First-principles data

Within r2SCAN meta-GGA, YAcPtS3 (space group Cmcm) is found to have a volume of 22.0 Å^3/atom.
AgBaSmSe3 (space group Cmcm) was studied in DFT (PBE), where its volume equals 28.2 Å^3/atom.
Mn2FeReO8 (space group P2) was studied in r2SCAN+U, where its volume equals 10.5 Å^3/atom.
Ag2CdSnTe4 (space group I-42m) was studied in r2SCAN+rVV10, where its volume equals 33.3 Å^3/atom.
Within HSE06+D3, SiS2 (space group P21/c) is found to have a volume of 21.9 Å^3/atom. When SiS2 (I-42d) is measured, the volume is 21.34 Å³/atom (diffraction).
Y2Fe3S6 (space group C2/m) was studied in r2SCAN meta-GGA, where its volume equals 20.1 Å^3/atom.
Within r2SCAN meta-GGA, Cs3Pd6Te2Se6 (space group Amm2) is found to have a volume of 32.4 Å^3/atom.
Within DFT (PBE), LuTa2O5N (space group C2) is found to have a volume of 12.2 Å^3/atom.
Ba2BeO3 (space group Cmc21) was studied in r2SCAN meta-GGA, where its volume equals 18.9 Å^3/atom.
Within r2SCAN meta-GGA, Na2CrS2 (space group Ibam) is found to have a volume of 21.2 Å^3/atom.
Within r2SCAN meta-GGA, YCoGa (space group Pnma) is found to have a volume of 18.2 Å^3/atom.
Within r2SCAN meta-GGA, NaLu2NF4 (space group C2/c) is found to have a volume of 14.3 Å^3/atom.
Within r2SCAN+rVV10, sulvanite Cu3VS4 is found to have a volume of 19.0 Å^3/atom. In experiments on it, the volume is 19.59 Å³/atom (diffraction).
NaFeAlH6 (space group F-43m) was studied in r2SCAN meta-GGA, where its volume equals 8.4 Å^3/atom.
Cd3SeI4 (space group P1) was studied in HSE06 hybrid DFT, where its volume equals 40.6 Å^3/atom.
Cs2NaYCl6 (space group Fm-3m) was studied in DFT (PBE), where its volume equals 32.4 Å^3/atom. As measured, it has a volume of 30.97 Å³/atom (diffraction).
Within r2SCAN meta-GGA, CaPdZnP2 (space group I-4m2) is found to have a volume of 17.1 Å^3/atom.
Within HSE06 hybrid DFT, BaLaMgTaO6 (space group F-43m) is found to have a volume of 13.0 Å^3/atom.
Cs6TeI2 (space group Fm-3m) was studied in DFT (PBE), where its volume equals 79.0 Å^3/atom.
Within r2SCAN meta-GGA, KLi(N3)2 (space group C2/c) is found to have a volume of 14.8 Å^3/atom.
Within r2SCAN+U, RbHgFeF6 (space group F-43m) is found to have a volume of 16.9 Å^3/atom.
Within HSE06 hybrid DFT, CsRbGeF6 (space group F-43m) is found to have a volume of 19.8 Å^3/atom.
CsCrF4 (space group Cmcm) was studied in r2SCAN+U, where its volume equals 19.0 Å^3/atom. As measured, CsCrF4 (P-62m) has a volume of 17.28 Å³/atom (293 K, diffraction).
Within DFT (PBE), Mg2FeH6 (space group Fm-3m) is found to have a volume of 7.3 Å^3/atom. In the lab, it shows a volume of 7.38 Å³/atom (diffraction).
rock salt YN (space group Fm-3m) was studied in r2SCAN meta-GGA, where its volume equals 14.7 Å^3/atom. Experiment gives YN (Fm-3m) a volume of 14.50 Å³/atom (diffraction).
Ti3Fe10Si7 (space group I4/mmm) was studied in r2SCAN meta-GGA, where its volume equals 10.8 Å^3/atom.
Within r2SCAN+rVV10, Fe2O2Br (space group Immm) is found to have a volume of 14.9 Å^3/atom.
CsCoO2 (space group I41/amd) was studied in r2SCAN+U, where its volume equals 18.7 Å^3/atom.
Ca4Fe2Al2O11 (space group I4/m) was studied in r2SCAN meta-GGA, where its volume equals 10.8 Å^3/atom.
Cr5VS8 (space group F-43m) was studied in r2SCAN meta-GGA, where its volume equals 18.3 Å^3/atom.
Within r2SCAN+rVV10, CsNaTiO3 (space group Cmcm) is found to have a volume of 15.5 Å^3/atom.
Ti4Fe5Sb4 (space group P-43m) was studied in r2SCAN meta-GGA, where its volume equals 16.6 Å^3/atom.